Crystal	Symmetry	Case	experiment	Method	Volume [Å³/atom]
tetragonal Sc4AsSe3	I4/mmm	-	-	r²SCAN+D3(BJ)+SOC	20.0
orthorhombic TiCu2	Cmcm	[001] axis strained uniaxially by +1.5%	-	GGA-PBEsol	12.9
rhombohedral ZnIn2GeO6	R3	-	-	r²SCAN	11.2
hexagonal ZrCu2Sn	P63/mmc	-	-	OFR2	16.6
AcLaTl2Te3Se	C2/m	-1% biaxial strain in the (001) plane	-	GGA-PBEsol	35.7
tetragonal Nb7Mo	P4/mmm	-	-	GFN1-xTB (tight binding)	18.6
vacancy-ordered double perovskite Cs2PtI6	-	-0.75% (111) biaxial strain	unstrained Cs2PtI6 (Fm-3m): volume 40.73 Å³/atom (diffraction)	PET-MAD-S 1.6 (machine-learned potential)	41.9
monoclinic NbWGaC	Pm	-	-	GGA-PBEsol	13.5
chalcopyrite ZnSnSb2	-	[110] axis strained uniaxially by +0.8%	-	PET-MAD-S 1.6 (machine-learned potential)	31.5
tetragonal MnPtPd2	P4/mmm	-	-	GGA-PBEsol	14.3
monoclinic Al2Cr2C3	C2/m	-	-	r²SCAN	10.4
In2Ga7	P-31m	-	-	GGA-PBEsol	19.9